Task: estimate the PET-OMAD-S (machine-learned potential) result for Y2RuSi2 (No. 127).
Answer: volume 18.6 Å3/atom

Q: What does TM give for GeSi5C5Sn (No. 156) (+0.8% biaxial strain in the (0001) plane)?
A: The volume is 12.6 Å3/atom.

Q: What does DFT (r2SCAN) give for ordered Cd0.2Zn0.8O (No. 139)?
A: The volume is 10.5 Å3/atom.

Task: estimate the AM05 result for InAl7N5P3 (Pm).
Answer: volume 14.3 Å3/atom

Q: What does PET-OMAD-S (machine-learned potential) give for ordered Sn0.5Si0.125Ge0.375 (No. 156)?
A: The volume is 28.1 Å3/atom.

Task: estimate the DFT-PBEsol result for BaGaAlSe4 (No. 125) (+0.75% biaxial strain in the (001) plane).
Answer: volume 28.5 Å3/atom

Q: What does PET-MAD-S 1.6 (machine-learned potential) give for InGa2NPAs (No. 1)?
A: The volume is 19.1 Å3/atom.

In experiments on BiCrO3 (C2/c), the volume is 11.78 Å³/atom (7 K, diffraction).
Task: estimate the SCAN+rVV10 result for BiCrO3 (bismuth chromite) (No. 167) (remark: not the ground state).
Answer: volume 11.5 Å3/atom

Q: What does DFT (r2SCAN) give for NbBiO5 (P4/n)?
A: The volume is 13.8 Å3/atom.

Q: What does DFT (LDA) give for ordered Ba0.5Sr0.5PbO3 (No. 44)?
A: The volume is 14.8 Å3/atom.

Q: What does DFT (r2SCAN) give for Ga2AlNP2 (I-4m2) (-1.2% biaxial strain in the (001) plane)?
A: The volume is 16.8 Å3/atom.

Q: What does DFT-PBEsol give for ordered Mg0.25Cd0.25Zn0.5Se0.5S0.5 (No. 5)?
A: The volume is 22.9 Å3/atom.

Task: estimate the SCAN+rVV10 result for MgLi2SiSSe3 (No. 8).
Answer: volume 22.1 Å3/atom

Task: estimate the DFT (r2SCAN) result for ordered Cd0.2Hg0.6Zn0.2S (No. 160) (at 1 GPa).
Answer: volume 24.2 Å3/atom

Q: What does MACE-MPA-0 (machine-learned potential) give for AlBP2 (Pmn21) (+2.4% uniaxial strain along [001])?
A: The volume is 16.0 Å3/atom.

Task: estimate the MACE-MPA-0 (machine-learned potential) result for In4C3 (No. 166).
Answer: volume 17.3 Å3/atom

Q: What does PET-OMat-S (machine-learned potential) give for AlB7N8 (No. 156) (-0.5% biaxial strain in the (0001) plane)?
A: The volume is 6.5 Å3/atom.

Task: estimate the r2SCAN+D3(BJ) result for H3S2 (No. 1).
Answer: volume 15.0 Å3/atom

Q: What does DFT (r2SCAN) give for Cr4Ga (No. 87)?
A: The volume is 11.8 Å3/atom.

Task: estimate the DFT (r2SCAN) result for MoNb2Ru3 (P4/mmm).
Answer: volume 15.4 Å3/atom

Q: What does DFT-PBEsol give for TaWMoRh (P4mm)?
A: The volume is 15.6 Å3/atom.

Q: What does PET-MAD-S 1.6 (machine-learned potential) give for RbZnAs (No. 129)?
A: The volume is 26.4 Å3/atom.

Task: estimate the MACE-MPA-0 (machine-learned potential) result for Pb3BeN2O (No. 123).
Answer: volume 17.3 Å3/atom

Task: estimate the rVV10 result for P2S (No. 12).
Answer: volume 22.5 Å3/atom

Task: estimate the SCAN result for SrMgCu2Ge2 (No. 164).
Answer: volume 18.6 Å3/atom

Task: estimate the DFT-PBEsol result for CaAuZn2 (R3m).
Answer: volume 20.7 Å3/atom

Measurements on CdO (Fm-3m) find a volume of 12.94 Å³/atom (diffraction).
Task: estimate the SCAN result for zinc-blende cadmium(II) oxide.
Answer: volume 16.2 Å3/atom

Q: What does r2SCAN+rVV10 give for Sn2F3Br (No. 63)?
A: The volume is 20.6 Å3/atom.

Q: What does MACE-MPA-0 (machine-learned potential) give for TaRhCoMn (I-4m2)?
A: The volume is 14.0 Å3/atom.

Task: estimate the PET-OMat-S (machine-learned potential) result for Rh4Co (No. 12).
Answer: volume 13.5 Å3/atom

Q: What does DFT-PBEsol give for HgAl4As4Se (No. 160)?
A: The volume is 23.8 Å3/atom.

Task: estimate the GAM result for NbPtZn (No. 187).
Answer: volume 15.8 Å3/atom